DFT results

| crystal | symmetry | case | method | result | measured |
|---|---|---|---|---|---|
| Al2ScGdO6 | Pmc2_1, No. 26 | - | DFT (r2SCAN) | heat of formation -3.5 eV per atom | - |
| Ag11V12IF72 | Pm | - | DFT (r2SCAN) | crystallographic density D_x 3.87 g/cc; formation energy with respect to competing phases 17 meV per atom; E_coh per atom 4.12 eV per atom | - |
| PtCa | Cmcm, No. 63 | - | DFT (r2SCAN) | mean atomic volume 23 A^3/atom | - |
| TaLi3O4 | I-43m, No. 217 | - | hybrid DFT (HSE06) | theoretical E_g^dir 6.04 eV | TaLi3O4 (alloy, Fm-3m): smallest direct gap = 4.95 eV (diffuse reflectance) |
| GaLaTeO6 | P-31c, No. 163 | - | DFT (r2SCAN) | theoretical band gap E_g 4.2 eV | - |
| ZnCu2GeO4 | P2/c, No. 13 | (001) surface plane | DFT (r2SCAN) | specific surface energy 0.8 J/m² | - |
| Al59Mo10Ti11 | P2/m, No. 10 | - | DFT (r2SCAN) | modulus of rigidity (G) 103 GPa; modulus of elasticity 245 GPa | - |
| GeNb2Mo4S12 | Pnnm, No. 58 | - | DFT (r2SCAN) | heat of formation -1.0 eV per atom | - |